Simulation summary

trigonal Ge2Sb2Te5 (-1% [1-100] uniaxial strain) was studied in rev-vdW-DF2, where its volume equals 30 Å³ per atom.
La3Tl (space group Pm-3m) (-1.2% biaxial strain in the (001) plane) was studied in r2SCAN, where its volume equals 32 Å³ per atom. Experimentally, unstrained La3Tl (Pm-3m) has a volume of 32.39 Å³/atom (diffraction).
Within PET-OMAD-S (machine-learned potential), Al2NP (space group No. 156) is found to have a volume of 15 Å³ per atom.
Within vdW-DF-cx, Ti2ZrBa3O9 (space group No. 65) is found to have a volume of 13 Å³ per atom.
Within GFN1-xTB (tight binding), ReMo3S8 (space group No. 44) (-0.75% [100] uniaxial strain) (remark: doubtful: it relaxed to a cell whose proportions differ from the given one's by over 8%) is found to have a volume of 18 Å³ per atom.
Within LAK, fluorite-type Ga2Pt (space group No. 225) is found to have a volume of 18 Å³ per atom. When it is measured, the volume is 17.21 Å³/atom (diffraction).
Within PET-OMat-S (machine-learned potential), Cd2SeTe (space group No. 160) is found to have a volume of 33 Å³ per atom.
Within GFN1-xTB (tight binding), ReW3S8 (space group No. 25) (+1.2% [001] uniaxial strain) (remark: doubtful: it relaxed to a cell whose proportions differ from the given one's by over 8%) is found to have a volume of 17 Å³ per atom.
Within PBEsol, VInLi4O6 (space group No. 8) (-0.5% isotropic strain within the (001) plane) is found to have a volume of 11 Å³ per atom.
Within EAM (force field), CuAl3 (space group R-3m) is found to have a volume of 16 Å³ per atom.
Within Vashishta (force field), 10H-SiC (space group No. 156) (+2% [0001] uniaxial strain) is found to have a volume of 10 Å³ per atom. Experiment gives unstrained SiC (P3m1) a volume of 10.34 Å³/atom (diffraction).
WSe3 (space group No. 221) was studied in PET-OMAD-S (machine-learned potential), where its volume equals 29 Å³ per atom.